First-principles data

ordered Ge0.25Si0.75 (C2, no. 5)
functional: GFN1-xTB (tight binding)
remark: doubtful: the gap is so narrow that the bands may be crossed or inverted
calculated bandgap energy: 0.13 eV

W2MoSi6 (C222), -3.6% biaxial strain in the (010) plane, other dimensions held
functional: DFT (PBE)
calculated bandgap energy: 0.00 eV

ordered Hf0.5Ti0.5Se2 (Cmmm, no. 65)
functional: DFT (PBEsol)
calculated bandgap energy: 0.00 eV

MgAuSn (F-43m), on the lattice of MgCuSn
functional: SCAN
calculated bandgap energy: 0.00 eV

NaYIr5Ag5 (Cmm2), at 6 GPa
functional: r2SCAN+SOC
calculated bandgap energy: 0.00 eV

AlZrCN (P4/mmm, no. 123), +1.5% isotropic strain within the (001) plane
functional: DFT (PBE)
calculated bandgap energy: 0.00 eV

AlB3N4 (Imm2, no. 44)
functional: HSE03
calculated bandgap energy: 3.65 eV

ScTaB2 (Pmn21, no. 31), uniaxially strained by -0.75% along [010]
functional: DFT (PBEsol)
calculated bandgap energy: 0.00 eV

zincblende gallium arsenide (F-43m, no. 216), -0.8% isotropic strain within the (001) plane
functional: PW91
remark: doubtful: the gap is so narrow that the bands may be crossed or inverted
calculated bandgap energy: 0.04 eV
measured: unstrained GaAs (zincblende, F-43m): band gap 1.4 eV

NaLaZr2O6 (Imm2, no. 44), +5.4% [010]/[001] shear strain
functional: TPSS
calculated bandgap energy: 3.73 eV

gallium niobate (C2/m, no. 12), +1.5% isotropic strain within the (010) plane
functional: r2SCAN meta-GGA
calculated bandgap energy: 3.99 eV

ordered In0.5Ga0.5As0.75P0.25 (P3m1, no. 156), +2% isotropic strain within the (10-10) plane
functional: HSE06 hybrid DFT
remark: doubtful: the step to a band edge, which was taken from another method's bands, may not hold here
calculated bandgap energy: 0.39 eV

rock-salt TiN (Fm-3m), +1.5% uniaxial strain along [001]
functional: revPBE
calculated bandgap energy: 0.00 eV
measured: unstrained TiN (rock-salt (B1), Fm-3m): band gap 0 eV (a metal, no gap)

GeSiN2O (Cm, no. 8), -3.6% isotropic strain within the (001) plane
functional: GW (G0W0@PBEsol)
calculated bandgap energy: 6.22 eV

In6SbAs5 (P3m1, no. 156), uniaxially strained by -3% along [0001]
functional: r2SCANh
remark: doubtful: the run may have ended in a false, metastable or unconverged electronic or spin state
calculated bandgap energy: 0.17 eV

CuPt-ordered Ga0.5Al0.5As (R3m, no. 160), uniaxially strained by -2.25% along [0001]
functional: DFT-LDA
calculated bandgap energy: 0.67 eV

FeOCl-type zirconium nitride iodide
functional: HSE06@PBE
calculated bandgap energy: 2.42 eV

PtPdSe2S2 (P-1), -1% uniaxial strain along [001]
functional: DFT-LDA
remark: doubtful: the gap is so narrow that the bands may be crossed or inverted
calculated bandgap energy: 0.11 eV

Ir2TlPb2 (P-3m1, no. 164), uniaxially strained by +2.4% along [0001]
functional: RPBE
calculated bandgap energy: 0.00 eV

Zn5S2Se3 (I-4m2), +1.5% biaxial strain in the (100) plane, other dimensions held
functional: HSE06 hybrid DFT
calculated bandgap energy: 2.37 eV
measured: ZnS0.4Se0.6 (alloy, F-43m): band gap 2.83 eV (film, optical transmittance)

MnFe2Pd4Ni5 (Pmm2, no. 25), -2% isotropic strain within the (001) plane
functional: DFT (PBE)
calculated bandgap energy: 0.00 eV

Zn5HgSe2Te4 (P3m1, no. 156)
functional: HSE06 hybrid DFT
calculated bandgap energy: 0.52 eV

1T-niobium ditelluride (P-3m1, no. 164), -1.5% isotropic strain within the (0001) plane
functional: PBE+D3(BJ)
calculated bandgap energy: 0.00 eV
measured: unstrained NbTe2 (phase not stated): band gap 0 eV (metallic, no gap)

Hf3NbFe8 (P3m1, no. 156), spin-unpolarized
functional: DFT-LDA
calculated bandgap energy: 0.00 eV